- hcp Cd in P6_3/mmc, hexagonal, uniaxial strain ε = -0.75% along [11-20]: MACE-MPA-0 (machine-learned potential) volume 23.0 Å³/atom; vs measured: unstrained Cd (P63/mmc): volume = 21.59 Å³/atom (diffraction)